Relaxed structures from a DFT study of interstitial Pt in PbZrO3 (Pbam)

They can include metastable forms and reference structures, such as a clean host or a free molecule. Learned potentials proposed many of the starting structures, and made any amorphous part.

A periodic cell (O96Pb32PtZr32, charge -2), relaxed in r2SCAN with forces of up to 0.11 eV/Å left:
161
Lattice="0 11.8259 -8.2202 0 -11.8259 -8.2202 -11.8314 0 -8.2202" pbc="T T T"
O -8.86 -0.042 -22.509
Pb -10.352 1.575 -21.11
O -10.177 4.133 -20.585
O -10.529 -1.738 -20.537
O -5.874 0.048 -18.889
O -11.711 6.072 -18.733
O -8.411 -0.559 -18.575
Zr -10.422 -7.385 -18.502
Zr -10.321 -1.359 -18.496
Zr -7.626 1.405 -18.498
Pt -10.505 1.733 -18.461
Zr -10.375 4.447 -18.485
O -9.143 -3.163 -18.315
O -6.164 -2.774 -18.331
O -5.726 2.766 -18.326
O -8.393 3.41 -18.344
Pb -10.629 -10.29 -16.486
O -10.105 -7.034 -16.46
O -7.641 -4.712 -16.451
Pb -10.156 -4.299 -16.513
Pb -7.249 -1.497 -16.505
O -4.762 -1.176 -16.454
O -7.183 1.127 -16.464
O -1.218 1.148 -16.453
Pb -4.786 1.525 -16.489
Pb -10.098 7.411 -16.456
Pb -7.673 -7.491 -16.422
O -10.594 -1.198 -16.412
Pb -7.596 4.415 -16.37
O -10.081 4.779 -16.445
O -7.715 7.027 -16.44
Pb -10.456 1.362 -15.848
O -8.775 -8.821 -14.696
O -5.802 2.857 -14.688
O -8.775 3.015 -14.659
O -2.847 3.056 -14.705
O -11.716 -8.949 -14.612
O -9.034 -3.073 -14.643
O -3.173 -3.12 -14.586
O -11.789 2.946 -14.56
O -9.081 8.715 -14.624
O -6.112 -2.804 -14.511
Zr -4.525 -7.389 -14.388
Zr -10.396 -7.307 -14.417
Zr -7.351 -4.447 -14.382
Zr -4.421 -1.484 -14.412
Zr -1.588 1.473 -14.382
Zr -10.423 4.469 -14.362
Zr -7.346 7.378 -14.375
Zr -10.304 10.329 -14.4
Zr -10.308 -1.546 -14.334
Zr -7.408 1.475 -14.319
Zr -4.477 4.434 -14.34
O -5.846 -5.822 -14.228
O -8.843 -0.047 -14.227
O -2.99 -0.01 -14.249
O -5.908 5.926 -14.209
O -11.796 5.966 -14.207
O -8.872 -5.903 -14.06
O -0.044 -0.011 -14.068
O -2.95 -5.913 -13.997
O -11.818 0.037 -14.007
O -5.908 0.018 -14.002
O -8.848 5.876 -14.006
O -2.986 5.916 -14.047
Pb -4.137 -4.454 -12.417
Pb -7.077 -1.501 -12.4
Pb -1.252 -1.436 -12.419
Pb -4.106 7.376 -12.351
O -7.405 -10.059 -12.326
O -4.313 -7.709 -12.327
Pb -1.829 -7.378 -12.305
Pb -10.101 -4.529 -12.309
O -7.538 -4.072 -12.32
O -1.623 -4.064 -12.323
O -10.516 -1.834 -12.302
O -4.569 -1.802 -12.322
O -1.543 1.775 -12.325
O -7.316 1.856 -12.318
O -4.295 4.026 -12.313
O -10.179 4.069 -12.323
Pb -7.714 4.484 -12.321
O -7.572 7.739 -12.331
O -4.561 9.957 -12.328
Pb -4.767 -10.389 -12.188
Pb -7.651 -7.416 -12.179
Pb -4.622 1.389 -12.223
Pb -10.703 1.459 -12.221
Pb -1.626 4.379 -12.201
Pb -10.035 7.454 -12.224
Pb -7.136 10.332 -12.216
O -8.932 -5.827 -10.686
O -5.976 -0.019 -10.657
O -8.866 5.891 -10.653
O -3.003 -5.895 -10.638
O -2.869 5.802 -10.608
O -0.04 -5.964 -10.461
O -5.896 5.933 -10.452
O -6.011 -5.978 -10.418
O -0.453 -0.444 -10.444
O -8.968 0.052 -10.419
O -3.15 0.147 -10.401
Zr -1.579 -10.37 -10.269
Zr -4.524 -7.378 -10.269
Zr -7.356 -4.426 -10.287
Zr -1.428 -4.445 -10.276
Zr -10.322 -1.477 -10.267
Zr -4.395 -1.471 -10.268
Zr -7.472 1.454 -10.277
Zr -1.478 1.463 -10.26
Zr -4.495 4.423 -10.272
Zr -7.338 7.367 -10.256
Zr -1.417 7.379 -10.269
Zr -4.401 10.325 -10.277
O -0.393 3.376 -10.194
O -11.648 2.795 -10.066
O -2.787 -8.721 -10.04
O -9.047 -3.055 -9.991
O -3.049 -2.996 -9.983
O -6.068 -2.851 -10.016
O -5.803 2.838 -10.002
O -8.727 3.071 -9.964
O -3.179 8.696 -10.048
O -0.218 9.033 -10.009
O -0.034 -3.016 -9.916
O -2.991 2.932 -9.863
Pb -1.218 -1.491 -8.377
Pb -4.583 1.536 -8.332
Pb -1.734 4.299 -8.262
Pb -1.786 -7.446 -8.204
O -4.187 -7.055 -8.221
O -1.779 -4.798 -8.209
Pb -4.171 -4.385 -8.186
Pb -7.131 -1.528 -8.217
O -10.679 -1.126 -8.216
O -4.738 -1.13 -8.212
O -7.133 1.083 -8.238
O -1.286 1.192 -8.179
O -4.208 4.838 -8.212
O -1.773 7.078 -8.215
Pb -4.178 7.383 -8.192
Pb -1.225 10.309 -8.203
O -6.091 -2.854 -6.463
O -5.858 2.918 -6.453
O -3.182 -3.123 -6.388
O -2.896 3.038 -6.416
O -0.194 9.004 -6.426
O -0.182 -2.837 -6.337
Zr -1.442 -4.444 -6.162
Zr -7.366 1.451 -6.213
Zr -1.415 7.369 -6.16
Zr -4.406 -1.463 -6.147
Zr -1.605 1.471 -6.144
O -0.017 -5.903 -5.959
O -2.93 -0.066 -5.937
O -5.88 0.036 -5.783
Pb -1.21 -1.467 -4.152
O -1.675 -4.076 -4.099
O -1.372 1.84 -4.089
O -0.04 0.002 -2.429
O -2.994 -0.001 -2.24

A periodic cell (O48Pb16PtZr16, charge -4), relaxed in r2SCAN with forces of up to 0.11 eV/Å left:
81
Lattice="-5.9157 0 8.2202 5.9157 0 8.2202 0 11.8259 0" pbc="T T T"
O 0.106 2.802 1.928
O -0.139 8.959 1.862
O 0.01 0.09 2.003
Zr 1.382 4.487 2.073
Zr -1.487 7.417 2.087
Zr 1.504 10.342 2.091
O -0.137 5.849 2.297
Pb -1.744 4.527 3.973
Pb 1.094 1.615 4.098
O -1.473 1.699 4.092
O 1.61 4.084 4.109
O -1.681 7.762 4.125
O 1.379 10.072 4.093
Pb -1.325 10.394 4.345
Pb 1.77 7.441 4.367
O -0.003 0.014 5.815
O 2.939 5.901 5.8
O -3.018 5.974 5.835
O 3.288 11.431 5.846
O 0.042 5.988 5.987
Zr 4.383 1.409 6.106
O -2.746 11.513 6.054
Zr -1.618 1.515 6.235
Zr -4.452 4.462 6.216
Zr 1.404 4.467 6.204
Zr -1.437 7.4 6.18
Zr 4.463 7.368 6.227
Zr -4.405 10.308 6.202
Zr 1.539 10.395 6.164
O 0.1 2.87 6.263
O 3.144 3.189 6.321
O 2.683 8.635 6.267
O -0.162 8.992 6.287
O -3.189 8.665 6.374
O -2.735 3.242 6.626
Pb 1.628 1.363 7.723
O -1.432 1.172 8.211
O 4.283 1.312 8.189
Pb 4.257 4.406 8.182
O 1.747 4.688 8.242
O -4.43 4.824 8.234
O 4.239 7.026 8.238
O -1.74 7.151 8.219
O -4.642 10.461 8.207
O 1.319 10.628 8.202
Pb -4.111 7.512 8.287
Pb -1.722 4.392 8.441
Pb -1.261 10.397 8.428
Pb 1.546 7.502 8.489
Pb -4.565 1.431 8.645
Pb 4.601 10.4 8.552
O -3.055 2.946 9.838
O 0.007 8.834 9.941
O 2.806 8.775 9.937
O -3.005 8.859 10.026
O -3.166 0.147 10.235
O -0.419 3.335 10.218
O 3.446 3.479 10.172
Zr -1.527 1.49 10.311
Pt 1.174 1.514 10.331
Zr 4.159 1.476 10.279
Zr 1.446 4.307 10.296
Zr -1.389 7.348 10.322
Zr 1.525 10.527 10.331
O -2.941 5.852 10.437
O 0.129 6.009 10.358
O 3.446 11.31 10.408
O -0.443 11.451 10.399
O 2.868 6.018 10.676
O -1.889 1.774 12.318
O -1.673 7.669 12.322
O 1.426 10.058 12.311
O 1.7 4.168 12.357
Pb 1.709 7.314 12.394
Pb -1.699 4.297 12.537
Pb -1.231 10.267 12.516
Pb 1.644 1.578 12.918
O 0.076 0.058 14.06
O -0.021 5.923 14.161
O -0.006 2.938 14.332
O -0.2 8.966 14.432

A periodic cell (O48Pb16PtZr16, charge -4), relaxed in r2SCAN with forces of up to 0.13 eV/Å left:
81
Lattice="-5.9157 0 8.2202 5.9157 0 8.2202 0 11.8259 0" pbc="T T T"
O -0.122 8.88 1.733
O 0.096 2.955 1.817
O 0.018 0.034 2.047
Zr 1.437 4.437 2.003
Zr -1.439 7.308 2.019
Zr 1.493 10.326 2.141
O 0.022 5.915 2.257
O -1.121 1.992 4.08
O 1.674 4.018 4.064
Pb -1.776 4.326 4.066
Pb 1.832 7.329 4.051
O -1.675 7.753 4.073
Pb -1.008 10.134 4.058
O 2.079 10.226 4.12
Pb 1.297 1.6 4.225
O 2.91 5.964 5.696
O -2.969 5.962 5.816
O -0.028 5.865 5.91
O -0.063 11.745 5.891
Zr -4.254 10.481 6.037
Zr -1.592 1.35 6.078
Zr 1.517 10.348 6.136
Zr 1.403 4.422 6.187
Zr -4.46 4.493 6.197
Zr -1.408 7.358 6.156
O 2.815 0.172 6.305
O 0.226 2.779 6.255
O 3.178 3.208 6.29
O -0.044 8.883 6.277
O -2.737 3.105 6.378
O -3.074 8.798 6.363
O 2.852 8.806 6.497
O -2.98 0.048 6.913
Pb 1.41 1.292 8.147
Pb -4.215 7.71 8.143
O -1.091 1.256 8.209
O 4.509 1.62 8.165
Pb 4.372 4.072 8.191
Pb -1.719 4.258 8.173
O 1.633 4.73 8.191
O -4.131 4.831 8.207
O -1.702 7.054 8.194
O 4.176 7.069 8.194
Pb 4.782 10.27 8.164
O -4.689 10.397 8.193
O 1.133 10.626 8.208
Pb 1.746 7.552 8.255
Pb -1.292 10.511 8.299
Pb -4.492 1.226 8.388
O 2.916 0.048 9.739
O -2.85 3.026 9.854
O -3.03 0.024 10.016
O -3.117 8.734 10.007
O 2.804 8.775 9.972
O 3.154 3.18 10.103
O -0.112 8.916 10.055
O 0.08 2.906 10.17
Zr 1.434 4.457 10.214
Zr -1.401 7.372 10.218
Zr -1.501 1.463 10.283
Zr 4.381 1.469 10.268
Zr 1.544 10.38 10.352
O 0.004 5.922 10.464
O -0.119 11.739 10.52
O 2.891 5.979 10.56
O -2.947 5.91 10.708
Pt 2.957 0.089 12.127
O -2.105 1.664 12.28
O 1.683 4.105 12.334
Pb 1.751 7.348 12.328
O -1.66 7.809 12.317
O 1.083 9.753 12.337
Pb 0.953 1.773 12.366
Pb -1.824 4.415 12.413
Pb -1.233 10.206 12.363
O -0.002 5.933 14.155
Zr -1.491 1.474 14.306
O -0.033 11.8 14.262
Zr -1.423 7.373 14.396
O 0.088 3.009 14.594
O -0.144 8.939 14.592

A periodic cell (O48Pb16PtZr16, charge -4), relaxed in r2SCAN with forces of up to 0.14 eV/Å left:
81
Lattice="-5.9157 0 8.2202 5.9157 0 8.2202 0 11.8259 0" pbc="T T T"
O -0.12 8.924 1.599
O 0.1 2.87 1.801
Zr 1.434 4.375 2.042
O 0.094 0.042 2.14
O 0.044 5.91 2.22
Pb 1.451 7.445 3.526
O -1.351 1.672 4.111
O 1.634 4.037 4.093
O -1.337 7.738 4.1
O 1.299 10.161 4.124
Pb -1.709 4.439 4.211
Pb 1.274 1.305 4.312
Pb -1.249 10.351 4.368
O -2.967 5.932 5.738
O 0.028 0.017 5.866
O 2.786 0.121 5.958
O 3.455 5.431 6.009
O -2.868 11.695 6.007
Zr 1.466 4.488 6.084
O -0.453 5.378 6.141
Pt 1.432 7.213 6.11
Zr 4.372 1.408 6.163
Zr -1.526 1.457 6.168
Zr -1.34 7.343 6.157
Zr 4.245 7.415 6.17
O 3.435 9.381 6.192
Zr 1.511 10.169 6.233
Zr -4.389 10.336 6.156
O 0.224 2.73 6.292
O -2.776 3.105 6.297
O -3.164 8.61 6.254
O -0.511 9.309 6.331
O 2.973 2.878 6.506
Pb 4.222 4.329 7.962
Pb -4.544 7.401 7.955
Pb 1.318 1.598 8.088
Pb -1.636 4.474 8.109
O 4.649 1.177 8.22
O -1.267 1.272 8.21
O 1.617 4.542 8.209
O -4.128 4.724 8.212
O -1.542 6.975 8.212
O 4.242 7.062 8.234
Pb 4.656 10.261 8.183
O -4.566 10.628 8.196
O 1.325 10.666 8.215
Pb -1.28 10.348 8.386
Pb -4.742 1.287 8.526
Pb 1.542 7.277 8.743
O 0.004 8.846 9.917
O -2.772 8.998 9.866
O -2.818 3.039 10.123
O 3.019 2.979 10.132
O 2.937 8.861 10.09
O 0.207 2.783 10.201
O -3.018 0.024 10.338
Zr -1.559 1.437 10.254
Zr 4.364 1.466 10.304
Zr 1.488 4.511 10.267
Zr -1.468 7.38 10.268
Zr 4.417 7.364 10.286
Zr -4.402 10.223 10.28
Zr 1.53 10.36 10.291
O 2.884 0.053 10.476
O -0.044 11.769 10.503
O -0.175 5.723 10.602
O -2.95 5.902 10.626
O 3.071 5.814 10.803
Pb 1.194 1.599 12.017
Pb -1.669 4.41 12.135
O -1.322 1.695 12.334
O -1.422 7.738 12.333
O 1.241 9.979 12.339
O 1.519 4.07 12.357
Pb -1.327 10.319 12.468
Pb 1.541 7.316 12.605
O -0.129 11.633 14.182
O 0.197 6.101 14.339
Zr 1.417 4.379 14.401
O -0.031 2.986 14.622
O 0.01 8.782 14.787

A periodic cell (O48Pb16PtZr16, charge -3, atomic moments summing to 0.6 μB), relaxed in r2SCAN with forces of up to 0.22 eV/Å left:
81
Lattice="-5.9157 0 8.2202 5.9157 0 8.2202 0 11.8259 0" pbc="T T T"
O 0.123 2.876 1.8
O 0.021 8.808 1.862
Zr -1.486 1.494 2.102
Zr 1.427 4.446 2.085
Zr -1.425 7.333 2.094
O -0.094 5.796 2.272
O 0.05 0.021 2.483
Pb -1.825 4.461 3.975
O -1.408 1.846 4.141
O 1.626 4.097 4.111
O -1.613 7.691 4.117
O 1.696 10.048 4.118
Pb 1.236 1.433 4.196
Pb 1.702 7.373 4.317
Pb -1.383 10.357 4.461
O 2.996 5.851 5.765
O -0.01 11.779 5.751
O -2.993 5.965 5.876
O 0.105 5.982 5.994
O -2.791 11.675 6.013
O 2.484 0.563 6.119
Zr 4.406 1.331 6.153
Zr -1.532 1.48 6.178
Zr 1.447 4.404 6.176
Zr -1.411 7.381 6.166
Zr 4.44 7.418 6.218
Zr 1.704 10.408 6.166
O 0.179 2.798 6.348
O 3.219 3.153 6.334
O 2.445 8.38 6.331
O -0.166 9.081 6.276
Pt 4.495 10.12 6.276
O -2.95 8.87 6.428
O -2.893 2.98 6.473
Pb -4.7 1.555 8.087
Pb -1.261 10.27 8.119
O -1.161 1.141 8.215
O 4.62 1.229 8.239
Pb 1.318 1.43 8.16
Pb 4.273 4.285 8.168
O 1.725 4.688 8.219
O -4.181 4.768 8.222
O -1.644 7.034 8.196
O 4.193 6.992 8.23
Pb -4.194 7.563 8.207
O -4.613 10.626 8.238
O 1.288 10.718 8.197
Pb -1.823 4.44 8.271
Pb 1.69 7.384 8.348
Pb 4.484 10.408 8.864
O -3.019 8.818 9.872
O 0.008 8.857 9.929
O -2.799 3.081 9.988
O 2.902 8.822 9.956
O 0.155 2.846 10.14
O 3.167 3.128 10.149
Zr -1.523 1.515 10.254
Zr 1.408 4.455 10.271
Zr -1.46 7.349 10.283
Zr 1.482 10.348 10.311
Zr -4.409 10.369 10.282
O -2.977 0.074 10.417
O 2.848 0.119 10.437
O -0.03 5.879 10.406
O -2.947 5.895 10.518
O 0.015 0.006 10.578
O 2.933 5.914 10.61
Pb -1.53 10.278 11.835
Pb 1.247 1.487 12.183
O -1.323 1.742 12.346
O -1.643 7.683 12.318
O 1.511 10.037 12.333
O 1.634 4.088 12.354
Pb -1.733 4.439 12.495
Pb 1.628 7.472 12.588
O -0.101 5.817 14.123
O 0.47 0.473 14.235
Zr 1.387 4.456 14.392
Zr 1.398 10.403 14.408
O 0.382 8.476 14.457
O 0.024 2.999 14.76

A periodic cell (O48Pb16PtZr16, charge -3, atomic moments summing to 0.6 μB), relaxed in r2SCAN:
81
Lattice="-5.9157 0 8.2202 5.9157 0 8.2202 0 11.8259 0" pbc="T T T"
O -0.06 8.86 1.731
O -0.422 3.372 1.862
Pt 1.318 1.46 1.977
Zr -1.396 7.386 2.019
O -0.358 11.487 2.182
O 0.06 5.982 2.325
Pb -1.289 4.4 3.803
Pb 1.659 7.281 3.897
O -1.266 1.808 4.116
O 1.307 4.15 4.119
O -1.685 7.724 4.089
O 1.339 10.089 4.099
Pb -1.223 10.41 4.174
Pb 1.48 1.578 4.61
O -2.822 11.677 5.837
O -3.076 5.997 5.852
O 2.799 6.028 5.949
O -0.021 11.808 5.896
O 2.939 11.794 6.003
Zr -1.525 1.476 6.099
O -0.108 5.854 6.061
Zr -4.392 10.329 6.105
Zr 4.379 1.449 6.164
Zr 1.469 4.472 6.167
Zr -1.431 7.393 6.157
Zr 1.519 10.318 6.174
O -0.094 8.905 6.323
O -2.894 3.05 6.366
O 3.068 3.101 6.431
O -3.109 8.754 6.368
O 2.863 8.819 6.512
O -0.024 2.944 6.619
Pb -4.436 1.431 7.581
Pb 4.487 4.37 7.981
Pb -1.564 4.45 8.067
Pb 1.802 7.392 8.121
O -1.368 1.107 8.229
O 4.431 1.222 8.226
O -4.252 4.749 8.233
O 1.574 4.729 8.248
O 4.145 7.046 8.236
O -1.759 7.089 8.215
Pb -4.256 7.488 8.192
O -4.593 10.561 8.194
O 1.167 10.662 8.235
Pb 1.132 1.573 8.282
Pb -1.309 10.391 8.278
Pb 4.785 10.35 8.27
O 2.817 8.784 10.037
O 0.119 2.744 10.107
O -2.4 3.47 10.134
O -3.232 8.633 10.096
O -0.237 9.027 10.11
Zr 4.409 1.48 10.237
Zr -4.368 4.271 10.211
Zr -1.748 1.443 10.28
O 2.835 2.876 10.329
Zr 1.473 4.459 10.258
Zr -1.488 7.399 10.255
Zr -4.371 10.437 10.29
Zr 1.524 10.353 10.257
O -2.459 11.235 10.312
O -0.167 5.804 10.403
O 2.84 0.07 10.546
O 0.019 0.064 10.635
O 2.931 5.887 10.609
O -3.037 5.937 10.701
Pb 1.319 1.549 11.929
Pb -1.454 4.471 12.066
Pb -1.211 10.376 12.2
O -1.558 1.76 12.317
O 1.188 4.226 12.335
Pb 1.852 7.354 12.307
O -1.602 7.696 12.332
O 1.319 9.973 12.308
O -0.063 11.788 14.173
Zr 1.464 4.504 14.331
O -0.125 5.858 14.406
Zr -1.455 7.416 14.351
O 0.002 2.959 14.726
O -0.076 8.885 14.668

A periodic cell (O48Pb16PtZr16, charge -3, atomic moments summing to 0.6 μB), relaxed in r2SCAN with forces of up to 0.18 eV/Å left:
81
Lattice="-5.9157 0 8.2202 5.9157 0 8.2202 0 11.8259 0" pbc="T T T"
O 0.026 5.903 1.603
O 0.205 2.792 1.791
O -0.168 9.007 1.905
Zr -1.412 7.338 2.181
O 0.044 0.014 2.353
Pt 0.087 5.806 3.926
Pb 1.205 1.45 4.115
O -1.233 1.75 4.137
O 1.851 3.893 4.138
Pb -1.936 4.155 4.154
Pb 1.956 7.672 4.193
O -1.884 7.997 4.159
O 1.278 10.061 4.155
Pb -1.195 10.302 4.158
O 0.097 0.077 5.925
O -2.896 5.839 5.866
O 3.026 5.884 5.927
O -2.865 11.711 6.03
O 3.031 11.778 6.005
Zr 1.346 4.566 6.126
Zr -1.342 7.254 6.096
Zr -1.526 1.431 6.226
Zr 4.371 1.493 6.207
Zr -4.35 10.314 6.228
Zr 1.545 10.389 6.238
O -2.927 2.905 6.332
O 3.065 3.01 6.425
O -3.185 8.666 6.375
O 2.813 8.784 6.392
O -0.211 9.015 6.382
O 0.105 2.917 6.478
O 0.038 5.962 6.944
O 4.71 1.087 8.235
Pb -4.699 1.547 8.244
Pb 1.234 1.647 8.159
Pb 4.193 4.443 8.228
O -4.038 4.714 8.232
O -1.864 7.139 8.236
Pb -4.232 7.291 8.245
Pb -1.218 10.177 8.214
O -1.195 1.08 8.253
Pb -1.544 4.612 8.315
O 1.861 4.682 8.258
O 4.139 7.19 8.278
Pb 4.665 10.175 8.328
O -4.683 10.646 8.252
O 1.193 10.691 8.261
Pb 1.692 7.29 8.361
O 0.189 2.804 9.988
O -0.121 8.959 9.98
O -2.801 2.999 10.1
O 3.131 3.033 10.086
O -0.02 5.863 10.098
O 2.859 8.835 10.097
O -3.059 8.788 10.17
Zr 4.402 1.418 10.277
Zr -1.52 1.457 10.276
Zr -4.434 4.407 10.276
Zr 1.446 4.439 10.326
Zr -1.422 7.372 10.319
Zr 1.543 10.337 10.296
Zr -4.366 10.369 10.294
O -2.938 11.819 10.485
O 2.956 11.823 10.483
O -2.864 5.848 10.59
O 2.9 5.954 10.594
O 0.008 11.814 10.76
Pb 1.127 1.448 12.345
O -1.274 1.869 12.363
O 1.08 4.247 12.365
Pb -1.758 4.393 12.371
O -1.12 7.564 12.364
O 1.304 9.938 12.368
Pb -1.112 10.344 12.449
Pb 1.737 7.45 12.466
O 0.075 0.041 13.998
Zr 1.444 4.423 14.422
Zr -1.408 7.362 14.457
O 0.114 6.003 14.571
O -0.218 9.068 14.664
O 0.11 2.87 14.763

A periodic cell (O48Pb16PtZr16, charge +3, atomic moments summing to 0.9 μB), relaxed in r2SCAN:
81
Lattice="-5.9157 0 8.2202 5.9157 0 8.2202 0 11.8259 0" pbc="T T T"
O -0.152 8.982 1.705
O 0.182 2.832 1.92
Zr -1.427 7.385 2.044
Zr 1.434 4.516 2.118
Zr 1.437 10.27 2.125
O -0.019 5.918 2.259
O -0.019 11.797 2.431
Pb 1.19 1.477 3.97
Pb -1.773 4.446 4.017
O -1.329 1.853 4.083
O 1.631 4.054 4.133
O -1.633 7.774 4.083
O 1.327 9.976 4.132
Pb 1.773 7.392 4.208
Pb -1.191 10.354 4.244
O 0.02 0.033 5.783
O -2.953 5.909 5.818
O 2.965 5.905 5.808
O 0.018 5.914 5.955
Zr -1.438 1.559 6.091
Zr -1.437 7.316 6.099
O -2.955 11.824 6.144
O 2.967 11.818 6.105
Zr 4.367 1.448 6.173
Zr 1.424 4.447 6.172
Zr 1.548 10.384 6.175
O -0.188 9.001 6.293
O -2.785 3.082 6.378
O 3.1 3.055 6.447
O -3.144 8.736 6.375
O 2.787 8.748 6.423
O 0.147 2.85 6.514
Pt -2.961 0.001 8.217
O -1.327 1.218 8.218
O 4.765 1.227 8.218
Pb 1.327 1.538 8.213
Pb -4.807 2.01 8.217
Pb -1.777 4.294 8.216
Pb 4.144 4.408 8.215
O -4.27 4.553 8.218
O 1.78 4.809 8.218
O 4.13 7.026 8.218
O -1.65 7.277 8.218
Pb 1.766 7.423 8.222
Pb -4.141 7.534 8.222
Pb -1.109 9.821 8.219
Pb 4.593 10.306 8.226
O -4.596 10.608 8.217
O 1.152 10.594 8.217
O 0.155 2.844 9.923
O 3.115 3.07 9.999
O 2.804 8.765 10.002
O -2.777 3.09 10.06
O -3.135 8.745 10.058
O -0.18 8.995 10.139
O -2.961 0.004 10.29
O 2.955 0.004 10.33
Zr 4.366 1.447 10.262
Zr -1.437 1.559 10.344
Zr 1.424 4.447 10.262
Zr -1.437 7.318 10.339
Zr 1.547 10.383 10.263
O 0.006 5.902 10.483
O -2.959 5.915 10.615
O 2.955 5.916 10.63
O 0.015 0.031 10.656
Pb 1.771 7.388 12.247
Pb -1.191 10.356 12.201
O 1.63 4.055 12.302
O 1.329 9.975 12.304
O -1.332 1.855 12.352
Pb -1.772 4.449 12.403
O -1.632 7.772 12.354
Pb 1.191 1.475 12.459
O -0.014 11.801 13.999
O -0.005 5.931 14.175
Zr 1.434 4.513 14.316
Zr 1.435 10.27 14.312
Zr -1.425 7.384 14.395
O 0.176 2.836 14.518
O -0.162 8.992 14.727

A periodic cell (O48Pb16PtZr16, charge +5, atomic moments summing to 0.9 μB), relaxed in r2SCAN with forces of up to 0.33 eV/Å left:
81
Lattice="-5.9157 0 8.2202 5.9157 0 8.2202 0 11.8259 0" pbc="T T T"
O 0.086 2.941 1.649
O -0.23 9.127 1.929
Zr 1.419 4.454 2.028
Zr -1.383 7.434 2.047
O 0.035 5.964 2.279
O 0.283 0.239 2.392
Pb 1.142 1.498 4.115
O -1.237 1.854 4.118
O 1.476 3.844 4.119
Pb -1.723 4.391 4.106
Pb 1.675 7.347 4.127
O -1.675 7.816 4.119
O 1.362 9.99 4.119
Pb -1.214 10.267 4.124
O 2.986 5.82 5.7
O 0.287 0.242 5.842
O -2.96 5.947 5.764
O 3.16 11.678 5.844
O 0.054 5.979 5.955
Zr 1.563 10.296 6.148
O -2.737 11.705 6.111
Zr -1.497 1.513 6.175
Zr 1.422 4.451 6.209
Zr 4.411 7.281 6.237
Zr -1.378 7.431 6.193
Zr -4.284 10.414 6.229
Zr 4.446 1.569 6.256
O -0.244 9.141 6.3
O -2.787 3.072 6.385
O 2.748 8.65 6.414
O 3.04 2.978 6.501
O -3.116 8.726 6.459
O 0.079 2.943 6.584
Pb 1.266 1.535 8.121
Pb -4.206 7.455 8.131
O -1.177 1.026 8.226
O 4.734 1.017 8.234
Pb -1.716 4.386 8.17
O -4.126 4.829 8.217
O 1.78 4.822 8.242
O -1.746 7.008 8.202
Pb -1.251 10.399 8.224
Pb 4.68 10.386 8.217
O 1.19 10.625 8.203
Pb -4.659 1.533 8.331
Pb 4.204 4.386 8.283
O 4.164 7.009 8.254
Pb 1.717 7.457 8.329
O -4.716 10.62 8.25
O 0.173 2.806 10.045
O -2.864 2.992 9.968
O -3.158 8.655 10.043
O 2.822 8.754 9.978
O 3.146 3.092 10.085
Zr -1.473 1.568 10.2
Zr -1.508 7.287 10.219
Zr 1.628 10.412 10.223
Zr 4.417 1.51 10.279
Zr 1.414 4.43 10.28
O -0.073 8.884 10.28
Zr -4.352 10.292 10.309
O 3.133 11.746 10.364
O -0.075 5.822 10.484
O -2.757 11.681 10.617
O 2.931 5.966 10.695
O 0.078 11.82 10.678
O -2.941 5.828 10.763
Pb 1.228 1.476 12.311
O -1.319 1.633 12.341
O 1.607 4.098 12.341
Pb -1.644 4.546 12.322
O -1.632 7.632 12.339
Pt -0.049 8.889 12.342
O 1.625 10.077 12.337
Pb -1.447 11.088 12.341
Pb 2.006 7.131 12.36
O 0.089 0.003 14.004
O -0.04 5.853 14.205
Zr 1.416 4.422 14.398
O -0.088 8.9 14.404
O 0.149 2.831 14.665
